{"compound": "SbTaO₄", "space_group": "Cmmm", "method": "PBE", "Debye temperature (elastic) [K]": 406.1}
{"compound": "CeO", "space_group": "R3m", "system": "at 9 GPa", "method": "PBEsol", "remark": "not the ground state", "volumetric change [%]": -7.954}
{"compound": "Ba₃BPO₃", "space_group": "P6₃/mmc", "system": "biaxially strained by +1% in the (0001) plane", "method": "r2SCAN", "strain energy [meV per atom]": 1.792, "⟨σ∥⟩ (tension positive) [GPa]": 1.264}
{"compound": "α-CsPbI₃", "method": "PBEsol+D3(BJ)", "volume [Å^3/atom]": 47.2, "lab value": "CsPbI3 (Pnma): volume = 44.39 Å³/atom (293 K, diffraction)"}
{"compound": "CrTaC2", "space_group": "P4/mmm", "method": "MACE-MPA-0 (machine-learned potential)", "lowest q = 0 optical phonon frequency ν_opt (minus sign if imaginary) [cm-1]": -132.8}
{"compound": "Rb₂NaFeF₆", "space_group": "Fm3̄m", "method": "PBE+U", "lattice parameter along the a axis [Å]": 8.614, "lab value": "a = 8.465 Å (cubic elpasolite)"}
{"compound": "GeSi₄C₅", "space_group": "R3m", "system": "at a pressure of 1.5 GPa", "method": "vdW-DF-cx", "theoretical energy band gap [eV]": 0.00}
{"compound": "ScAl₄BN₆", "space_group": "P3m1", "method": "HSEsol", "theoretical min. direct gap [eV]": 3.545}
{"compound": "BaCa₂Ti₃O₉", "space_group": "Cmmm", "method": "PET-OMat-S (machine-learned potential)", "volume [Å^3/atom]": 12.2}
{"compound": "W₄S₇Se", "space_group": "Pm", "system": "uniaxial strain ∥ [010]: +1%", "method": "PET-MAD-S 1.6+D3(BJ) (machine-learned potential)", "volume [Å^3/atom]": 18.4}
{"compound": "W3Mo5N8", "space_group": "P-6m2", "system": "-1.5% biaxial strain in the (0001) plane", "method": "MACE-MPA-0 (machine-learned potential)", "volume [Å^3/atom]": 9.7}
{"compound": "InGaAl2O6", "space_group": "Cm", "method": "MACE-MPA-0 (machine-learned potential)", "remark": "without LO-TO splitting", "highest-frequency Γ mode without LO–TO splitting [cm-1]": 718}
{"compound": "Rb₂CrF₆", "space_group": "Fm3̄m", "system": "biaxially strained by +3% in the (001) plane", "method": "PBE", "spin polarization near the Fermi level [%]": 100, "largest local spin magnetic moment μ_spin [μ_B]": 1.881, "strain energy [meV per atom]": 2.629, "⟨σ∥⟩ (tension positive) [GPa]": 0.751}
{"compound": "MoSiC₂", "space_group": "R3m", "method": "MACE-MPA-0 (machine-learned potential)", "remark": "without LO-TO splitting", "highest-frequency Γ mode without LO–TO splitting [cm-1]": 659}
{"compound": "InAl3N4", "space_group": "P3m1", "system": "at 4 GPa", "method": "PBEsol", "static εr": 9.6}
{"compound": "In₂CrO₆", "space_group": "P3̄1m", "method": "PBEsol", "theoretical min. direct gap [eV]": 0.628}
{"compound": "pyrite FeSe₂", "method": "PBEsol", "volume [Å^3/atom]": 15.4, "lab value": "FeSe2 (Pnnm): volume = 16.52 Å³/atom (198 K, diffraction)"}
{"compound": "Au", "system": "at a pressure of 16 GPa", "method": "r2SCAN", "volume [Å^3/atom]": 16.4, "lab value": "Au (Fm-3m) at ambient pressure: volume = 16.96 Å³/atom (diffraction)"}
{"compound": "Sc2AlN3", "space_group": "P-3m1", "method": "PW91", "G_Hill [GPa]": 145.4, "Young's modulus E in the Hill approximation [GPa]": 352.7, "C11 [GPa]": 420.1, "C12 [GPa]": 110.9, "C13 [GPa]": 81.41}
{"compound": "half-Heusler YPtBi", "system": "uniaxial strain ∥ [111]: +1%", "method": "HSEsol", "theoretical energy band gap [eV]": 0.00}
{"compound": "LaYO₃", "space_group": "P3m1", "method": "PBE", "G_Hill [GPa]": 30.77, "Young's modulus E in the Hill approximation [GPa]": 85.07, "C11 [GPa]": 206.1, "C12 [GPa]": 131.1, "C13 [GPa]": 78.97}
{"compound": "rock-salt AgBr", "space_group": "Fm-3m", "system": "started as P21/m", "method": "HSE06", "theoretical energy band gap [eV]": 2.04, "lab value": "band gap = 2.5 eV (powder, UV-vis diffuse reflectance)"}
{"compound": "Ga₂SeS", "space_group": "P6₃mc", "system": "uniaxial strain ∥ [11̄00]: +2%", "method": "mBJ", "electron effective mass [m0]": 0.53}
{"compound": "HoDy₄Ni₂Bi", "space_group": "I4/mcm", "method": "PBE", "volume [Å^3/atom]": 24.9}